Calculated properties

DFT (r2SCAN) run on MnCr2S4 [No. 12] finished: volume per atom = 17.4 Å³/atom [measured: MnCr2S4 (Fd-3m): volume 18.45 Å³/atom (diffraction)]
DFT (r2SCAN) run on LiMn6Sb6 [No. 189] finished: volume per atom = 20.9 Å³/atom
DFT-PBE run on Sc2Hf5O13 [No. 1] finished: volume per atom = 11.6 Å³/atom
DFT-PBE run on CsLaYbTe3 [No. 63] finished: volume per atom = 45.0 Å³/atom
DFT-PBE run on V3BC2 [No. 63] finished: volume per atom = 9.1 Å³/atom
DFT (r2SCAN) run on NaBiCu2O4 [Fmm2] finished: volume per atom = 12.8 Å³/atom
r²SCAN+U+rVV10 run on rock-salt MnO [No. 225] finished: volume per atom = 10.8 Å³/atom [measured: volume 10.97 Å³/atom (diffraction)]
r²SCAN+U run on LiZnNiF6 [Cmm2] finished: volume per atom = 10.8 Å³/atom
DFT (r2SCAN) run on RbGeF3 [No. 161] finished: volume per atom = 20.2 Å³/atom
rev-vdW-DF2 run on MgClF [No. 129] finished: volume per atom = 15.3 Å³/atom
r²SCAN+rVV10 run on Mg2MnPI3 [P3m1] finished: volume per atom = 27.9 Å³/atom
DFT-PBE run on MgFe4Ge2 [P42/mnm] finished: volume per atom = 13.8 Å³/atom
r²SCAN+rVV10 run on NaAcPb2 [No. 225] finished: volume per atom = 31.9 Å³/atom
r²SCAN+rVV10 run on Cs4Cd2TeSe3 [No. 8] finished: volume per atom = 39.6 Å³/atom
DFT (r2SCAN) run on ZrMn2Fe4Al6 [No. 71] finished: volume per atom = 14.0 Å³/atom
DFT (r2SCAN) run on RuBeAl2 [Fm-3m] finished: volume per atom = 12.7 Å³/atom